Cu3Au-type HfRh3 was studied in r²SCAN, where its theoretical density equals 13.47 g cm⁻³, its energy above the convex hull of competing phases equals -94 meV per atom, its cohesive energy equals 6.45 eV per atom and its DOS at EF equals 0.80 per eV per atom.
Measurements on SbBr3 (phase not stated) find a density of 4.35 g/cm³ (298 K). beta-SbBr3 was studied in r2SCAN+D4, where its theoretical density equals 4.33 g cm⁻³ and its energy above the convex hull of competing phases equals 7 meV per atom.
Within r²SCAN, pseudowollastonite-type BaGeO3 in C2/c is found to have an ion-clamped dielectric constant of 2.91, a frequency of the softest optical mode at the Brillouin-zone center of 64 cm-1 and a highest phonon frequency at Γ with the non-analytical term correction of 869 cm-1.
Within HSE, orthorhombic SiS2 is found to have a calculated Eg (direct) of 4.11 eV.
SbSCl in Pnma was studied in r2SCAN+rVV10, where its calculated Eg (direct) equals 2.05 eV.
In the lab, Cr2O3 (R-3c) shows an ordered moment of 2.8 μB (corundum, for Cr, neutron diffraction). Within r2SCAN+U, α-Cr2O3 is found to have a largest atom-resolved magnetic moment of 2.40 μB, a magnetization of 0.00 T and a magnetic energy difference ΔE = E_other − EFM (lowest-energy other order) of -46 meV per magnetic atom.
CeHgN2 in R-3m (temperature: 300) was studied in Boltzmann equation in PET-OMat, on a structure that the potential relaxed and DFT didn't, where its mean phonon thermal conductivity κph at room temperature from the Peierls-Boltzmann equation with a learned interatomic potential equals 14.57 W/mK, its lattice thermal conductivity along the most conductive direction at room temperature from the Boltzmann transport equation with a machine-learned potential equals 21.19 W/mK, its lowest directional lattice thermal conductivity at room temperature from the Boltzmann transport equation with a machine-learning interatomic potential equals 11.26 W/mK, its ratio of κL along the most conductive direction to that along the least conductive at room temperature (Boltzmann transport, ML interatomic potential) equals 1.88, its orientation-averaged phonon thermal conductivity at room temperature excluding phonon-isotope scattering (BTE with MLIP force constants) equals 14.69 W/mK and its MLIP-BTE average phonon linewidth normalized by frequency at room temperature equals 2.8 %.
Within r²SCAN, Ac2IrHg in Fm-3m is found to have a theoretical density of 12.28 g cm⁻³, an energy above the convex hull of competing phases of 191 meV per atom, a cohesive energy of 4.15 eV per atom and a DOS at EF of 0.62 per eV per atom.
Within DFT-LDA, SrTl in Pm-3m is found to have a calculated E_gap of 0.00 eV.
In the lab, CrI3 (R-3) shows an ordered moment of 3 μB (for Cr, 4 K, neutron powder diffraction). In the lab, CrI3 (phase not stated) shows a saturation magnetisation of 0.269 T. Within r2SCAN+rVV10, CrI3 in P6_3/mcm is found to have a largest atom-resolved magnetic moment of 2.99 μB, a magnetization of 0.00 T and a magnetic energy difference ΔE = E_other − EFM (lowest-energy other order) of -23 meV per magnetic atom.
Hf2WTc2Os in P4/mmm was studied in phonons alone in PBEsol, at 300 K, where its electron λ_mfp(300 K) equals 37.3 nm.
Within r²SCAN, Al2BP3O12 in C2 (remark: without LO-TO splitting) is found to have a highest optical phonon frequency at Γ of 1228 cm-1.